We ran hybrid DFT (HSE06) on K2CaCl4 [I4/mmm] and found that its ΔHf is -2.25 eV per atom.
We ran DFT (r2SCAN) on AgCu5P [P4/mmm] and found that its mean atomic volume is 13.2 A^3/atom.
We ran PET-OMAD-S+D3(BJ) (machine-learned potential) on monoclinic CBr4 [C2/c] (at a pressure of 2 GPa) (remark: without LO-TO splitting) and found that its top zone-centre optical mode is 654 cm⁻¹.
When TiVN2 [R-3m] (-1.5% biaxial strain in the (0001) plane) is calculated with TM, the average DOS within approximately ±0.2 eV of the Fermi level is 0.580 states/eV per atom.
We ran MACE-MPA-0 (machine-learned potential) on Ta5Nb [P-3m1] and found that its Hill-averaged shear modulus GH is 31.72 GPa, its modulus of elasticity (Hill average) is 90.23 GPa, its elastic constant C11 is 232.5 GPa, its elastic constant C12 is 170.7 GPa, its elastic constant C13 is 174.3 GPa and its elastic constant C33 is 237.5 GPa.
When HfSnS2Te2 [P-3m1] (+2% (0001) biaxial strain) is calculated with rev-vdW-DF2 (remark: doubtful), the energy relative to the unstrained structure is 6.814 meV atom⁻¹.
When TaMoN [P4/nmm] (at a pressure of 6 GPa) is calculated with DFT (r2SCAN), the mean atomic volume is 12.2 A^3/atom. When TaMoN (P4/nmm) at ambient pressure is measured, the volume is 12.34 Å³/atom (diffraction).
When Pd3C [P6322] is calculated with DFT-PBEsol, the mean atomic volume is 12.8 A^3/atom.